DFT results

## double perovskite tricalcium tungstate, +2.4% uniaxial strain along [100]
r²SCAN results
theoretical minimum direct band gap: 3.764 eV

## ordered Zr$_{0.5}$Ti$_{0.5}$O$_2$ (P$\bar{4}$2$_1$m), +2% uniaxial strain along [001]
TASK results
theoretical minimum direct band gap: 3.213 eV
lab value: unstrained Zr0.5Ti0.5O2 (alloy, Pbcn): band gap = 3.65 eV (diffuse reflectance at room temperature)

## Li3BiSe4 (I-42m)
r²SCAN results
theoretical minimum direct band gap: 0.960 eV

## Mo$_2$VReTe$_8$ (Imm2), -2% biaxial strain in the (010) plane
HSE06 results
theoretical minimum direct band gap: 1.238 eV

## ordered Mg$_{0.5}$Zn$_{0.5}$MoN$_2$ (P$\bar{3}$m1)
LAK results
theoretical minimum direct band gap: 2.080 eV

## Ta$_2$Se$_5$ (C2/c)
evGW0@r2SCAN results
remark: doubtful
theoretical minimum direct band gap: 0.630 eV

## C$_2$I$_4$O$_2$Pt$_2$ (C2/c), -1.6% biaxial strain in the (010) plane
sX-LDA results
theoretical minimum direct band gap: 2.172 eV

## NaAu3HfTe4 (P-43m)
DD-PBE0 results
theoretical minimum direct band gap: 1.379 eV

## beta-tin(II) sulfide, +1.6% uniaxial strain along [010], other dimensions held
r2SCAN+rVV10 results
remark: doubtful: the k-points may have missed a band edge, or a crossing of bands
theoretical minimum direct band gap: 1.008 eV
lab value: unstrained SnS (alpha-SnS, orthorhombic Pnma): smallest direct gap = 1.3 eV (single crystal, 300 K, spectroscopic ellipsometry)

## SbCl5 (P63/mmc), at 1 GPa
HSE06+D3 results
theoretical minimum direct band gap: 2.975 eV

## Ag5FBr4 (I4/mmm)
B3LYP results
theoretical minimum direct band gap: 2.656 eV

## C$_{12}$H$_{12}$S$_4$ (P2$_1$/c), at 2 GPa
HSE06+D3(BJ) results
theoretical minimum direct band gap: 2.137 eV
directionally averaged hole effective mass (harmonic mean): 0.700 mₑ

## C$_6$N$_6$S$_3$ (P2$_1$/m)
HSE06+D3(BJ) results
theoretical minimum direct band gap: 1.748 eV

## Y6ScInN8 (P2/m), -0.5% biaxial strain in the (100) plane
HSE06 results
theoretical minimum direct band gap: 1.461 eV

## YGaI2Cl2 (P-1)
r2SCAN+rVV10 results
theoretical minimum direct band gap: 1.968 eV

## Be$_2$HgZn$_2$Te$_5$ (I$\bar{4}$m2)
GW (G0W0@r2SCAN) results
theoretical minimum direct band gap: 2.211 eV